Q: What does r2SCAN ΔSCF give for an O atom (neighbours Ga at 1.86 Å (which has 4 O), Ga at 1.90 Å (5 O), Ga at 2.04 Å (5 O); 3.81 Å from the defect) at an O vacancy (charge 0; the missing O was bonded to 3 Ga; nearest metals Ga at 1.4 Å, Ga at 1.6 Å, Ga at 2.3 Å, Zn at 3.2 Å and Ga at 3.3 Å) in amorphous Ga-Zn-O with Ga:Zn = 2:1 (remark: not checked against measurements; a learned potential made the glass)?
A: The ΔBE(O 1s) relative to the O mean in the defect-free film is -0.10 eV.

Q: What does a collision-limit estimate on ωB97M-V//PBE0-D3(BJ) give for the gas-phase reaction SiCl3Br → SiCl3 + Br (remark: not checked against measurements)?
A: The log₁₀ of the upper-bound high-pressure-limit rate coefficient in s⁻¹ at 200 °C is -24.7, the log₁₀ of the upper-bound high-pressure-limit rate coefficient in s⁻¹ at 300 °C is -17.5 and the log₁₀ of the upper-bound high-pressure-limit rate coefficient in s⁻¹ at 400 °C is -12.4.

Task: estimate the RPBE on r2SCAN geometries result for an extra Al atom in amorphous Ni50Zr50 (relaxed from the largest voids, mean over sites) (remark: not checked against measurements; a learned potential made the glass).
Answer: heat of solution relative to bulk Al -0.56 eV and solution energy at the saddle point of the lowest-barrier hop, relative to bulk Al 0.37 eV

Task: estimate the HISS result for Si dangling-bond defect backed by Ge, O and Si, one each, near the interface of HfO2/SiO2 on Si0.75Ge0.25(001) strained to Si (0.6 Å into the Si0.75Ge0.25 from interface 1, the upper (001) face of Si0.75Ge0.25 against SiO2, total charge 0, reaction: Si-F + H2O → Si-OH + HF) (remark: one path at one site in one model; more than one step, with one saddle converged; not checked against measurements).
Answer: energy of the activated complex (ref. charge-neutral passivated site alone and free H2O) 1.83 eV

Task: estimate the r2SCAN+rVV10 result for the reaction C6H9* + H2O → hexyne + OH* at a full inhibitor layer of 3-hexyne (bound by hexyne → C6H9* + ½ H2; 2.8 per nm²) on bare TiN(100) slab (1.78 nm² cell) (remark: this method missed its lab check on layers' densities and losses).
Answer: Ea from the adsorbed state 0.60 eV, transition-state energy referenced to the reactants at infinite separation -0.57 eV, reaction energy from the separated reactants to the adsorbed products -1.45 eV, ΔE, separated reactants → separated products -0.21 eV and desorption energy of the gaseous by-product 1.24 eV

Q: What does harmonic transition-state theory on RPBE//rev-vdW-DF2 give for splitting of Ir(CH2CHCH2)(CH2CHCH)* into co-products Ir(CH2CHCH2)* and CH2CHCH* on the (111) face of iridium?
A: The log10 of the rate constant of the forward reaction in s⁻¹ at 200 °C is 10.5, the log10 of the rate constant of the forward reaction in s⁻¹ at 300 °C is 11.1, the log10 of the rate constant of the forward reaction in s⁻¹ at 400 °C is 11.5 and the log10 of the reverse rate coefficient in s⁻¹ per surface site at 300 °C, for unit coverages of the reacting species is 8.3.

Task: estimate the harmonic transition-state theory on rev-vdW-DF2 result for the reaction cyclo[CH2CH2CH2CH2CHCH]* → cyclo[CH2CH2CH2CHCHCH]* + H* on Al-terminated RuAl(100) (remark: this method missed its lab check on barriers).
Answer: log10 of the rate constant of the forward reaction in s⁻¹ at 200 °C 6.1, log10 of the rate constant of the forward reaction in s⁻¹ at 300 °C 7.3, log10 of the rate constant of the forward reaction in s⁻¹ at 400 °C 8.2, log10 of the reverse rate coefficient in s⁻¹ per surface site at 300 °C, for unit coverages of the reacting species 5.3 and log10 of the probability of reaction per surface impingement from the gas at 300 °C -2.9

Q: What does r2SCAN+rVV10 give for single Mn atom on suspended single-layer 1T-ZrS2 with one V_S in the top face (where it lands from below) (remark: the spin state depends on the k-mesh)?
A: The atomic moment of manganese by Hirshfeld analysis is 3.31 μ_B and the total spin magnetic moment is 1 μ_B.

Q: What does ωB97X-D3(BJ) give for gaseous S(O)H2⁻ (doublet, in loosely held pieces, anion of: dihydridooxosulfur)?
A: The distance between S and O is 3.121 Å and the minimum S-H distance is 1.342 Å.

Q: What does optB88-vdW//r2SCAN+rVV10 give for the reaction Cl* + AsH3 → AsH2* + HCl on Si(100)-(2×1), with one Cl on each dimer atom (1.18 nm² cell) (remark: not checked against measurements)?
A: The ΔE, separated reactants → separated products is 0.30 eV.

Task: estimate the ωB97X-D3(BJ) result for the reactant complex of the gas-phase reaction HF + Si(NH2)3 → H + SiF(NH2)3 (doublet; second reactant: a molecular model of a K centre, which is a threefold Si with an unpaired electron; surface modeled: silicon nitride).
Answer: S − ΣS(free reactants) at 298 K, 1 bar -122.5 J/(mol K), hydrogen–nitrogen interatomic distance for the additional bond joining the reactants 1.65 Å, Mayer bond order of the additional H–N bond between the two reactants 0.17, Hirshfeld partial charge summed over the first reactant's atoms -0.15 e and net spin population on the first reactant fragment 0.01

Task: estimate the scalar-relativistic ωB97M-V result for an isolated neutral Ne–K atom pair (lowest electronic state found, relative to the separate atoms) (remark: not checked against measurements).
Answer: interatomic potential at 0.9 Å 70.00 eV, interatomic potential at 1 Å 48.99 eV, interatomic potential at 1.1 Å 35.28 eV, interatomic potential at 1.2 Å 25.34 eV, interatomic potential at 1.3 Å 17.84 eV and interatomic potential at 1.4 Å 12.32 eV

Q: What does PBEsol on HSE06 geometries give for the mean line of the regular Si atoms inside the amorphous SiO2 on the channel's lower face in a stack of Al-doped HfO2/SiO2 dielectric stack on the (001) surface of silicon (remark: one small model of the interface; the frozen core made Si's shifts 12% too large in test molecules)?
A: The σ of the initial-state Si 2p core-level shifts over atoms is 0.36 eV.

Task: estimate the r2SCAN with HSE06 band edges result for interstitial B (B_i) in monoclinic YAl3N4 in Cm (an ordered alloy) (remark: a charge may not be stable; a lower state may be missing; the host's gap may be too narrow).
Answer: trap level Et − Ev (2-/-) 3.69 eV and trap depth Ec − Et (2-/-) 0.02 eV

Task: estimate the transition-state theory on PBE0-D3(BJ) result for the gas-phase reaction HfCp(NMe2)3 + HF → HfF(NMe2)3 + CpH (remark: not checked against measurements; the barrier from the reactants' complex may be much higher).
Answer: log10(k_obs/s⁻¹) under pseudo-first-order conditions, 100 Pa co-reactant, 200 °C -1.0, log10(k_obs/s⁻¹) under pseudo-first-order conditions, 100 Pa co-reactant, 300 °C -0.4 and log10(k_obs/s⁻¹) under pseudo-first-order conditions, 100 Pa co-reactant, 400 °C 0.0

Q: What does B3LYP-D4/C-PCM give for the reaction intermediate for Ga–P bond cleavage by OH⁻ in the GaP cluster model Ga(OH)2(H2O)-PH2 in aqueous solution (3 further explicit waters, etchant at 1 mol/L, hydrolysis; at this point: with the bond broken and no new group other than water on the metal)?
A: The Ga–P_LG distance (LG: leaving group) is 4.095 Å.

Q: What does DFT-PBEsol give for Ag self-diffusion in bulk fcc Ag (remark: the same calculation in r2SCAN missed its lab check)?
A: The Arrhenius activation energy for diffusion, including any point-defect formation term is 1.72 eV.

Q: What does r2SCAN+rVV10 give for the reaction OH* + EtSH → SEt* + H2O (surface group's replacement) on hydroxylated hexagonal La2O3(0001) surface with 10.0 OH/nm² (1.20 nm² cell) (remark: the product isn't quite the equation's)?
A: The zero-point correction to ΔE_rxn, from the separated reactants to the separated products is 0.02 eV.

Task: estimate the ωB97M-V with measured sublimation enthalpies and rev-vdW-DF2's formation energy of the solid result for CoSi(s) growth from Co(CO)4 and SiH2I2 vapors with 4 CO and 2 HI as gaseous by-products per formula unit (remark: this method missed its lab check).
Answer: enthalpy change of the reaction at 298 K -0.06 eV

Task: estimate the HSE06 + Boltzmann transport with a constant mean free path result for Ag5Pb2O6 in P-31m (r2SCAN structure) (remark: the same calculation in r2SCAN missed its lab check).
Answer: apparent charge-carrier density from the modulus of the mean Hall constant at 295 K 0.696 ×10²² cm⁻³ and Hall mobility μH at 295 K per nanometer of mean free path 1.79 cm²/(V s)

Q: What does RPBE give for SrAg5 in P6/mmm?
A: The lattice parameter a is 5.8522 Å and the c is 4.7369 Å.
In the lab, it shows a = 5.675, c = 4.619 Å (diffraction).

Task: estimate the rev-vdW-DF2//r2SCAN+rVV10 result for the reaction [C5H7O2]* + TiCl4 → Cl* + [C5H7O2]TiCl3 at a full inhibitor layer of acetylacetone (enol) (bound by Hacac + NH2* → C5H7O2* + NH3; 3.4 per nm²), less one molecule per cell, on amorphous Si3N4 with 4.3×10¹⁴ cm⁻² NH2 and 4.3×10¹⁴ cm⁻² NH (1.16 nm² cell) (remark: not checked against measurements; its edge-sharing tetrahedra may be unusually reactive; one patch of a glass that a learned potential made; the slab has a lower form).
Answer: transition-state energy referenced to the reactants at infinite separation 1.66 eV, Ea from the adsorbed state 2.60 eV, reaction energy from the separated reactants to the adsorbed products 0.12 eV and ΔE, separated reactants → separated products -0.19 eV

Task: estimate the r2SCAN+rVV10 result for Pd3 cluster on W(110) (lowest form found, unreacted with the surface) (remark: this method missed its lab check).
Answer: binding energy per atom relative to isolated adatoms (positive = bound) 0.09 eV, adatom detachment energy (one atom, final state an isolated adatom) 0.17 eV and energy released per atom on forming the adsorbed cluster from free gas-phase atoms (positive if exothermic) 5.12 eV

Task: estimate the r2SCAN+rVV10 result for the reaction O-H* + SiMeCl3 → O-SiMeCl2* + HCl (first ligand exchange) on α-cristobalite SiO2(101) with 4.9 single silanols per nm² (1.63 nm² cell).
Answer: ε_HOMO of the starting slab relative to the vacuum level -8.31 eV, vacuum-aligned lowest empty level of the slab before the surface reaction -1.60 eV, vacuum-aligned highest occupied eigenvalue of the slab in the final state without any gas-phase product -8.16 eV and lowest unoccupied energy level of the product slab with respect to vacuum, without any gaseous by-product -1.46 eV

Q: What does PBE0-D3(BJ)//ωB97X-D3(BJ) give for gaseous In(OAc) (name: (acetato)indium) (remark: not checked against measurements)?
A: The vertical ionization potential is 8.82 eV, the adiabatic ionization energy (AIE) is 8.68 eV, the EA_v is 0.22 eV, the adiabatic EA is 0.29 eV and the anion vertical electron detachment energy (VEDE) is 0.45 eV.

Task: estimate the r2SCAN+rVV10 result for ZrO2 (polar orthorhombic, No. 29) doped with Sc and Mo on 6.25% and 3.12% of the cation sites respectively (stress-free, one quasi-random Zr29Sc2MoO64 cell, single domain, axis 1 the long one and 3 along the polarization as counted from fluorite) (remark: not checked against measurements).
Answer: stiffness tensor element c11 341 GPa, stiffness tensor element c22 372 GPa, stiffness tensor element c33 364 GPa, stiffness tensor element c23 118 GPa, stiffness tensor element c13 95 GPa and stiffness tensor element c12 128 GPa

Task: estimate the ωB97M-V/SMD//B3LYP-D4 result for the first transition state in the aqueous cleavage of the Si-O bond of Si(OSiH3)2(CH3)-OSiH3 (a cluster model of a low-k organosilicate) by NH2OH (by its O) (3 further explicit waters, etchant at 1 mol/L, associative path; at this point: Si-O forms).
Answer: Si–O(leaving group) Wiberg bond index 0.63, IAO partial charge of the central Si 1.77 e, q_IAO(leaving O) -1.01 e and Si-O WBO (bond being formed) 0.19

Task: estimate the PBE0-D3(BJ)//ωB97X-D3(BJ) result for the gas-phase dissociative electron attachment e⁻ + AsHMe → AsMe⁻ + H (remark: not checked against measurements).
Answer: thermodynamic threshold energy at 0 K 2.15 eV

Q: What does DD-RSH-CAM give for interstitial Si (Si_i) in B3 AlAs (remark: a lower state may be missing; a charge may not be stable; this method missed its lab check on levels)?
A: The zero-phonon line energy E_ZPL for capture of a hole by the defect with charge +1 is 1.37 eV, the Franck-Condon shift dFC for capture of a hole by a center of charge +1 is 0.35 eV, the mean phonon energy Eph for capture of a hole by the +1 charge state is 31 meV, the lower bound on the Huang–Rhys factor S for hole capture in charge state +1 is 11.3, the classical activation barrier to radiationless hole capture at a centre of charge +1 is 0.73 eV and the PL peak position for radiative hole capture by the +1 charge state is 1.02 eV.

Q: What does DFT (r2SCAN) give for 1/3[1-100](0001) slip in hexagonal Ti in P63/mmc (under 3% tensile strain along the plane's normal, counting the work against that constant stress)?
A: The magnitude of the slip vector is 1.695 Å.

Task: estimate the HSE06 ΔSCF on r2SCAN+rVV10 geometries result for a C atom (bonded to 3 H and C; one of 2 alike) of intact adsorbed iPrOH on hydroxylated monoclinic ZrO2(-111), with 4.5 bridging OH per nm² (coverage 0.75 per nm²) (remark: its lab check passed, but had no case like this; a bond of the surface opens).
Answer: C 1s BE (vs. E_vac of the adsorbate-free surface, one-point calibration to experiment) 289.87 eV

Task: estimate the ωB97X-D3(BJ) result for gaseous LaCl3(OH2)⁻ (doublet, anion of: aquatrichlorolanthanum).
Answer: Hirshfeld charge q(La) 0.21 e, least positive Hirshfeld partial charge among the chlorine atoms -0.43 e, Hirshfeld charge of the most positive chlorine atom -0.41 e, Hirshfeld charge on the aqua ligand 0.05 e, Hirshfeld spin density on La 0.94 and least positive Hirshfeld spin population of any chlorine atom 0.01